Computed values

Formula  Symmetry  Case  Method  Remark  Result  lab value
PbGeO4  I-4m2  -  DFT (PBEsol)  -  electronic density of states near the Fermi level (within about 0.2 eV) 0.114 states/eV per atom; polycrystalline shear modulus in the Voigt-Reuss-Hill approximation 35.70 GPa; E_VRH 98.41 GPa; elastic stiffness coefficient c11 197.0 GPa; elastic stiffness coefficient c12 81.15 GPa; elastic stiffness coefficient c13 116.2 GPa  -
VWCu2  Cmmm  -  HISS+SOC  -  electronic density of states near the Fermi level (within about 0.2 eV) 0.622 states/eV per atom; average electron speed at the Fermi level 4.018 10⁵ m/s  -
Mo1 Ru3  P6₃/mmc  -  DFT (PBEsol)  -  electronic density of states near the Fermi level (within about 0.2 eV) 0.986 states/eV per atom  -
AgF₂ (silver difluoride)  P2₁/c  +1% biaxial (001) strain at constant perpendicular cell length  hybrid DFT (HSE06)  -  electronic density of states near the Fermi level (within about 0.2 eV) 0.402 states/eV per atom; elastic strain energy 0.844 meV atom⁻¹; half-trace of the in-plane stress tensor (compression negative) 0.750 GPa  -
Au2 Sc1 Sn1  I4/mmm  -  DFT (LDA)  -  electronic density of states near the Fermi level (within about 0.2 eV) 0.366 states/eV per atom; average electron speed at the Fermi level 8.627 10⁵ m/s  -
Ir2 Sc1 Zr1  Fm3̄m  -  DFT (LDA)  -  electronic density of states near the Fermi level (within about 0.2 eV) 0.751 states/eV per atom; average electron speed at the Fermi level 4.940 10⁵ m/s  -
Cu1 Hf2 N1 Zr1  P4/mmm  -  DFT (r2SCAN)  -  electronic density of states near the Fermi level (within about 0.2 eV) 0.411 states/eV per atom  -
Ca3 Cu1 Sr1  Pm3̄m  -  DFT (LDA)  doubtful  electronic density of states near the Fermi level (within about 0.2 eV) 1.088 states/eV per atom  -
LuInGa  P-6m2  -  DFT (r2SCAN)  -  electronic density of states near the Fermi level (within about 0.2 eV) 0.363 states/eV per atom; average electron speed at the Fermi level 7.116 10⁵ m/s  -
In1 Mg2 Zr1  P4/mmm  -  TM  -  electronic density of states near the Fermi level (within about 0.2 eV) 0.555 states/eV per atom  -
Co1 Sm3 Sn1  Pm3̄m  -  DFT (r2SCAN)  doubtful  electronic density of states near the Fermi level (within about 0.2 eV) 1.766 states/eV per atom; spin polarisation of the electronic states near the Fermi level 89.84 %; highest spin moment of any atom 5.503 μB  -
Co1 Ru5 Ta2  I4/mmm  -  OFR2  -  electronic density of states near the Fermi level (within about 0.2 eV) 1.091 states/eV per atom  -
Al2 As3 Ga3 N2  R3m  -  HSE12s  -  electronic density of states near the Fermi level (within about 0.2 eV) 0.062 states/eV per atom  -
fcc Ir  Fm-3m  +1.6% biaxial strain in the (111) plane, other dimensions held  r2SCAN+D3(BJ)  -  electronic density of states near the Fermi level (within about 0.2 eV) 0.925 states/eV per atom; average electron speed at the Fermi level 7.829 10⁵ m/s; polarization-averaged intraband plasma energy 10.58 eV; intraband plasma energy for polarisation parallel to the basal plane 10.59 eV; intraband plasma frequency ωp (E ∥ c) 10.58 eV; orientationally averaged ρλ figure of merit 3.782 10⁻¹⁶ Ω m²  Ir (Fm-3m): product of resistivity and mean free path 3.8 10⁻¹⁶ Ω m² (film, 295 K, by Fuchs' model, Fuchs-Sondheimer fit of resistivity against thickness)
Hf2 Mo1 Zr1  P4/mmm  lattice fixed to that of ZrTi₂Mo  DFT (PBEsol)  -  electronic density of states near the Fermi level (within about 0.2 eV) 1.318 states/eV per atom; average electron speed at the Fermi level 4.246 10⁵ m/s; polarization-averaged intraband plasma energy 6.894 eV; intraband plasma energy for polarisation parallel to the basal plane 7.400 eV; intraband plasma frequency ωp (E ∥ c) 5.752 eV; orientationally averaged ρλ figure of merit 5.332 10⁻¹⁶ Ω m²  -
Fe2Ni3Au  P4/mmm  -  DFT (PBEsol)  -  electronic density of states near the Fermi level (within about 0.2 eV) 0.818 states/eV per atom; spin polarisation of the electronic states near the Fermi level -58.93 %; polycrystalline shear modulus in the Voigt-Reuss-Hill approximation 78.06 GPa; E_VRH 207.8 GPa; elastic stiffness coefficient c11 349.4 GPa; elastic stiffness coefficient c12 104.7 GPa  -
Ba2 Bi3 P1 Zn4  C222  +1.5% (001) biaxial strain  DFT (r2SCAN)  doubtful  electronic density of states near the Fermi level (within about 0.2 eV) 0.234 states/eV per atom; elastic strain energy 3.677 meV atom⁻¹  -
Mg2Ga  P-62m  -  hybrid DFT (HSE06)  -  electronic density of states near the Fermi level (within about 0.2 eV) 0.232 states/eV per atom  -
Hg1 S2 Sn1  R3̄m  -  mTASK  -  electronic density of states near the Fermi level (within about 0.2 eV) 0.147 states/eV per atom  -
Al1 Nb2 Ta1  P4/mmm  -  WC  -  electronic density of states near the Fermi level (within about 0.2 eV) 0.623 states/eV per atom  -
Pd1 Si1 Te1  F4̄3m  lattice fixed to that of PdGeTe  DFT (r2SCAN)  -  electronic density of states near the Fermi level (within about 0.2 eV) 0.185 states/eV per atom; average electron speed at the Fermi level 4.733 10⁵ m/s; polarization-averaged intraband plasma energy 1.966 eV; orientationally averaged ρλ figure of merit 70.26 10⁻¹⁶ Ω m²  -
Ag2 Ba1 Ni3  P6/mmm  -  WC  -  electronic density of states near the Fermi level (within about 0.2 eV) 0.981 states/eV per atom  -
Cu1 Mo1 Nb1 Ti1  F4̄3m  +1% biaxial (001) strain at constant perpendicular cell length  r2SCAN+SOC  -  electronic density of states near the Fermi level (within about 0.2 eV) 0.953 states/eV per atom; average electron speed at the Fermi level 3.401 10⁵ m/s; elastic strain energy 3.606 meV atom⁻¹; half-trace of the in-plane stress tensor (compression negative) 3.701 GPa  -
Hf1 Sn2 Te6  P3̄m1  -  r2SCAN+D3(BJ)  -  electronic density of states near the Fermi level (within about 0.2 eV) 0.254 states/eV per atom  -
Ag2 In2 Sb1 Sn1  P4mm  -  DFT (LDA)  -  electronic density of states near the Fermi level (within about 0.2 eV) 0.359 states/eV per atom  -
Bi2 Ca1 Zr1  R3̄m  -  hybrid DFT (HSE06)  -  electronic density of states near the Fermi level (within about 0.2 eV) 0.185 states/eV per atom; average electron speed at the Fermi level 6.351 10⁵ m/s; polycrystalline shear modulus in the Voigt-Reuss-Hill approximation 29.56 GPa; E_VRH 74.76 GPa; elastic stiffness coefficient c11 90.57 GPa; elastic stiffness coefficient c12 27.84 GPa  -
Cu1 Mg1 Sc1  P6̄2m  lattice fixed to that of MgScRh  DFT (r2SCAN)  -  electronic density of states near the Fermi level (within about 0.2 eV) 0.869 states/eV per atom  -
Al1 Ba1 Ga2 Zn1  I4̄m2  -  r2SCAN+rVV10  -  electronic density of states near the Fermi level (within about 0.2 eV) 0.315 states/eV per atom; polarization-averaged intraband plasma energy 4.655 eV; intraband plasma energy for polarisation parallel to the basal plane 5.023 eV; intraband plasma frequency ωp (E ∥ c) 3.813 eV; orientationally averaged ρλ figure of merit 17.41 10⁻¹⁶ Ω m²; (ρλ)_ab 15.88 10⁻¹⁶ Ω m²  -
Co2 La1 Si2 Zr1  P3̄m1  -1% (0001) biaxial strain  DFT (LDA)  -  electronic density of states near the Fermi level (within about 0.2 eV) 0.822 states/eV per atom  -
L12 TiIr3  Pm-3m  -  DFT (LDA)  -  electronic density of states near the Fermi level (within about 0.2 eV) 0.649 states/eV per atom; average electron speed at the Fermi level 5.071 10⁵ m/s  -
Ag3 B1 Ca1  P6̄m2  lattice fixed to that of CaPt₃B  LDA (VWN)  -  electronic density of states near the Fermi level (within about 0.2 eV) 0.418 states/eV per atom  -
MnFe2Al3  P4/mmm  at 8 GPa  PBEsol+SOC  -  electronic density of states near the Fermi level (within about 0.2 eV) 0.942 states/eV per atom; highest spin moment of any atom 2.033 μB; maximum absolute m_orb over all atomic sites 0.042 μB  -